Simulation summary

Q: What does DFT (PBEsol) give for Y2V2O7 (yttrium vanadium oxide) in I-4m2?
A: The largest atomic magnetic moment is 0.78 μ_B, the μ_0M_s is 0.19 T, the absolute DOS spin polarization at EF is 100 % and the E(lowest non-FM order) − E(FM) is 19 meV per magnetic atom.

Task: estimate the r2SCANh result for LaPdO3 in Pnma.
Answer: largest atomic magnetic moment 0.51 μ_B and μ_0M_s 0.14 T

Q: What does hybrid DFT (HSE06) give for iron metagermanate clinopyroxene in C2/c?
A: The largest atomic magnetic moment is 3.51 μ_B, the μ_0M_s is 0.00 T and the E(lowest non-FM order) − E(FM) is -3 meV per magnetic atom.

Task: estimate the DFT (r2SCAN) result for intermetallic Fe4Ir in I4/m.
Answer: largest atomic magnetic moment 2.94 μ_B, μ_0M_s 2.25 T, absolute DOS spin polarization at EF 18 % and E(lowest non-FM order) − E(FM) 115 meV per magnetic atom

Task: estimate the DFT (r2SCAN) result for Sc4CS2 in R-3m.
Answer: largest atomic magnetic moment 0.33 μ_B, μ_0M_s 0.13 T, absolute DOS spin polarization at EF 21 % and E(lowest non-FM order) − E(FM) 7 meV per magnetic atom

Q: What does DFT (r2SCAN) give for C14 ScFe2?
A: The largest atomic magnetic moment is 2.49 μ_B, the μ_0M_s is 0.91 T, the absolute DOS spin polarization at EF is 50 % and the E(lowest non-FM order) − E(FM) is 102 meV per magnetic atom.
Experiment gives it a net moment of 0.773 μB/atom (at 4 K, from magnetisation isotherms, on a powder).

Q: What does DFT (r2SCAN) give for intermetallic Fe3Ir8 in C2/m?
A: The largest atomic magnetic moment is 3.17 μ_B, the μ_0M_s is 0.25 T, the absolute DOS spin polarization at EF is 10 % and the E(lowest non-FM order) − E(FM) is -32 meV per magnetic atom.

Task: estimate the DFT (r2SCAN) result for Pt7CrN16 in R-3.
Answer: largest atomic magnetic moment 2.46 μ_B, μ_0M_s 0.15 T, absolute DOS spin polarization at EF 13 % and E(lowest non-FM order) − E(FM) 9 meV per magnetic atom

Q: What does r2SCAN+rVV10 give for InMoO4 (indium molybdenum oxide) in Cmmm (remark: the magnetic order is undecided)?
A: The largest atomic magnetic moment is 0.52 μ_B, the μ_0M_s is 0.16 T and the E(lowest non-FM order) − E(FM) is 1 meV per magnetic atom.

Q: What does r2SCAN+U give for cesium hexafluoromanganate(IV) in Fm-3m (remark: the magnetic order is undecided)?
A: The largest atomic magnetic moment is 2.50 μ_B, the μ_0M_s is 0.20 T and the E(lowest non-FM order) − E(FM) is 0.0 meV per magnetic atom.

Task: estimate the DFT (r2SCAN) result for intermetallic HfTi2Sn in Cmcm.
Answer: largest atomic magnetic moment 0.74 μ_B, μ_0M_s 0.00 T, absolute DOS spin polarization at EF 0.00 % and E(lowest non-FM order) − E(FM) -25 meV per magnetic atom

Q: What does DFT (r2SCAN) give for intermetallic Co4Ga3Sn in R-3m (remark: the magnetic order is undecided)?
A: The largest atomic magnetic moment is 0.99 μ_B, the μ_0M_s is 0.00 T, the absolute DOS spin polarization at EF is 0.00 % and the E(lowest non-FM order) − E(FM) is -4 meV per magnetic atom.

Q: What does DFT (r2SCAN) give for Sc2Ti3Si4 (scandium titanium silicide) in Pnma (remark: the magnetic order is undecided)?
A: The largest atomic magnetic moment is 0.38 μ_B, the μ_0M_s is 0.09 T, the absolute DOS spin polarization at EF is 17 % and the E(lowest non-FM order) − E(FM) is 4 meV per magnetic atom.

Q: What does hybrid DFT (HSE06) give for SnV3O8 in P2?
A: The largest atomic magnetic moment is 0.81 μ_B, the μ_0M_s is 0.29 T and the E(lowest non-FM order) − E(FM) is 3 meV per magnetic atom.

Task: estimate the DFT (r2SCAN) result for Ti7Te (titanium telluride) in Fm-3m (remark: the magnetic order is undecided).
Answer: largest atomic magnetic moment 0.49 μ_B, μ_0M_s 0.00 T, absolute DOS spin polarization at EF 0.00 % and E(lowest non-FM order) − E(FM) -5 meV per magnetic atom

Q: What does DFT (r2SCAN) give for AgCoS2 (silver cobalt sulfide) in I-42d?
A: The largest atomic magnetic moment is 2.13 μ_B, the μ_0M_s is 0.00 T, the absolute DOS spin polarization at EF is 0.00 % and the E(lowest non-FM order) − E(FM) is -110.3 meV per magnetic atom.